| Formula | Symmetry | Theory | Calculated E_gap [eV] | experiment |
|---|---|---|---|---|
| Eu2SiO4(CO3) | P-1 | HSE06 | 2.9 | - |
| Ga2AlN3 | Imm2 | HSE06 | 3.8 | Ga2AlN3 (alloy, P63mc): band gap 4.09 eV (film, photoluminescence peak) |
| RbAuInCl6 | C2 | HSE06 | 1.8 | - |
| NaLiCr2N4 | I-4 | HSE06 | 0.1 | - |